DFT results

r²SCAN predicts that xenotime-type lutetium phosphate has a unit cell dimension a of 6.796 angstrom, a lattice constant c of 5.955 angstrom, a density of 6.519 g/cm3 and an average nearest-neighbor distance of 1.660 angstrom. As measured, it has a = 6.783, c = 5.947 Å (diffraction) and a density of 6.53 g/cm³.
HSE06 predicts that Cd5ZnS4Se2 (space group Cm) has a unit cell dimension a of 21.70 angstrom, a length of lattice vector b of 4.156 angstrom, a lattice constant c of 6.811 angstrom, a density of 4.939 g/cm3, an average nearest-neighbor distance of 2.504 angstrom and a β (conventional cell) of 90.10 degrees.
r²SCAN gives Al2BAs3 (space group I-4m2) (at 8 GPa) a unit cell dimension a of 3.670 angstrom, a lattice constant c of 16.26 angstrom, a density of 4.391 g/cm3, an average nearest-neighbor distance of 2.246 angstrom, a minimum first-shell coordination distance d_min of As of 2.144 angstrom and a distance from As to its farthest first-shell neighbor of 2.365 angstrom.
r²SCAN gives Ba3V2O8 (space group R-3m) (-0.75% uniaxial strain along [1-100]) a unit cell dimension a of 5.761 angstrom, a lattice constant c of 21.38 angstrom, a density of 5.176 g/cm3, an average nearest-neighbor distance of 1.929 angstrom, a minimum first-shell coordination distance d_min of Ba of 2.619 angstrom and a distance from Ba to its farthest first-shell neighbor of 2.960 angstrom. Experimentally, unstrained Ba3V2O8 (Sr3(PO4)2 type, R-3m) has a = 5.762, c = 21.29 Å (single crystal, X-ray diffraction). Experimentally, unstrained Ba3V2O8 (hexagonal, R-3m) has a density of 5.14 g/cm³ (298 K).